Computed values

Sn2TeI2 in R-3m by rev-vdW-DF2 → formation energy from the elements -0.4 eV/atom
ScNi in Pm-3m by DFT (PBEsol) → formation energy from the elements -0.5 eV/atom; vs lab value: formation enthalpy -89.3 kJ/mol, or -0.463 eV per atom (give or take 0.024, by direct synthesis calorimetry)
CoTiO3 in R-3 by r2SCAN+U → formation energy from the elements -2.5 eV/atom; vs lab value: formation enthalpy -1208 kJ/mol (298 K, Kubaschewski's thermochemical tables)
gallium tantalum oxide (GaTaO₄) in I4₁md by r2SCAN meta-GGA → formation energy from the elements -2.6 eV/atom
InTeCl in P3m1 by HSE06+D3 → formation energy from the elements -0.7 eV/atom
cesium barium arsenide (CsBaAs) in P6₃/mmc by r2SCAN+rVV10 → formation energy from the elements -1.0 eV/atom
barium magnesium aluminum silicide (BaMgAl₂Si) in I4mm by DFT (PBEsol) → formation energy from the elements -0.2 eV/atom
WB₂Se₂S₂ in P3m1 by rev-vdW-DF2 → formation energy from the elements -0.5 eV/atom
calcium indium nitride (CaIn₅N₂) in P3̄m1 by r2SCAN+rVV10 → formation energy from the elements -0.4 eV/atom
Li2GeN2 in I-42d by r2SCAN meta-GGA → formation energy from the elements -0.6 eV/atom
Ca-Mg-Tl compound Ca₂MgTl in Fm3̄m by r2SCAN meta-GGA → formation energy from the elements -0.3 eV/atom
cesium osmium oxide (CsOs₃O₉) in P6/mmm by r2SCAN meta-GGA → formation energy from the elements -1.3 eV/atom